Compound; Symmetry; Case; lab value; Theory; Remark; Result
HfZrTi2O8; Cm; [010] axis strained uniaxially by -3%; -; r2SCAN; -; static permittivity 17.7
Ti2Ta2NbVC6; Amm2; -1.5% uniaxial strain along [001]; -; r2SCAN; -; "density of states within about 0.4 eV of the Fermi level 0.377 states/eV per atom; energy relative to the unstrained cell 4.394 meV/atom; uniaxial stress, positive in tension -8.996 GPa"
zirconium titanate; Cmmm; -; ZrTiO4 (alloy, Pbcn): band gap = 3.65 eV (diffuse reflectance at room temperature); r2SCAN; -; calculated smallest direct gap 2.811 eV
Fe4Se3Te; Pmm2; -; -; AM05; -; net moment 0.93 μB/atom
AlB3As4; C2/m; -; -; PBE+D3(BJ); -; volume 15.7 Å³/atom
Pt11Ni2In9; C2/m; -; -; PBE; -; volume 17.7 Å³/atom
InGaSe2; P-3m1; -; -; HSE06@PBE; -; calculated band gap 1.03 eV
CoAgAl2; P4/mmm; -; -; PBEsol; -; energy of formation -0.36 eV/atom
Sn4ZrGe3; P3m1; -; -; GFN1-xTB (tight binding); -; lowest optical phonon at the zone centre (negative if imaginary) -43.28 cm⁻¹
orthorhombic nickel germanide; Pnma; -; -; PBE; without LO-TO splitting; top optical phonon 261 cm-1
SrCaZr2O6; P4/mmm; at the lattice parameters of SrCaTi2O6; -; PBE; -; calculated band gap 3.55 eV
rock-salt niobium monocarbide; -; -; volume = 11.16 Å³/atom (diffraction); r²SCAN+rVV10; -; volume 11.2 Å³/atom